DFT results

Task: estimate the r²SCAN result for the (110) ordered Ta₀.₂₅Nb₀.₇₅Ru surface in P4/mmm, #123 (4.3 Å film).
Answer: work function 4.4 eV

Q: What does rVV10 give for Sn₂GeZnO₄ in Pm, #6?
A: The density is 5.015 g/cm³, the mean distance to the nearest neighbour is 2.016 Å, the lattice constant a is 4.664 Å, the lattice constant b is 3.328 Å, the mean distance from Sn to its 3 nearest neighbours is 2.159 Å and the mean distance from Ge to its 3 nearest neighbours is 2.001 Å.

Task: estimate the r²SCAN result for CaPt₃Al₂ in P6/mmm, #191.
Answer: formation energy -1.1 eV per atom

Q: What does PBEsol give for the (010) Ca₃Mg₂In₃ surface in Immm, #71 (4.9 Å film) (remark: doubtful)?
A: The density of states within about 0.2 eV of the Fermi level is 0.480 states/eV per atom.

Q: What does PET-OMat-S (machine-learned potential) give for CaHgBr2 in R-3m (remark: doubtful: it relaxed to a cell whose proportions differ from the given one's by over 8%)?
A: The elastic constant C44 is 0.61 GPa, the Poisson's ratio (Hill average) is 0.258, the longitudinal speed of sound in a polycrystal is 1.459 km/s, the transverse speed of sound in a polycrystal is 0.833 km/s and the elastic Debye temperature is 79.54 K.

Task: estimate the HSE06 result for BaPdAlSi₂ in I4̄m2, #119 (remark: doubtful: it includes the strain energy of another functional's geometry).
Answer: formation energy -0.6 eV per atom

Task: estimate the HISS result for a two-dimensional structure of ZrS₂Br₂ in C2/m, #12 (2 layers).
Answer: electron affinity 4.3 eV

Q: What does r²SCAN give for Ti₄C₂SbP in P6̄m2, #187?
A: The formation energy is -1.0 eV per atom.

Task: estimate the r²SCAN result for the (10-10) surface of Al3AsSb2 in P63mc (3.7 Å film).
Answer: computed smallest direct gap 1.910 eV

Task: estimate the r2SCAN+D3(BJ)-ATM result for the (100) surface of YTaN2O in Pnma (8.5 Å film).
Answer: electron affinity 3.6 eV

Task: estimate the OFR2 result for MgZn₂O₃ in P3̄m1, #164.
Answer: computed band gap 1.9 eV
Experiment gives MgZn2O3 (alloy, P63mc) a band gap of 3.99 eV (film, optical transmission).

Q: What does DD-RSH-CAM give for a Zn-for-Si substitution (ZnSi) in hafnon (HfSiO₄) (1 in 8)?
A: The computed widest gap near the Fermi level is 6.124 eV, the computed gap between filled and empty levels is 2.367 eV, the net spin moment of the cell is 2 μB and the largest spin moment on one atom is 0.426 μB.
As measured, undoped HfSiO4 (amorphous) has a band gap of 6.0 eV.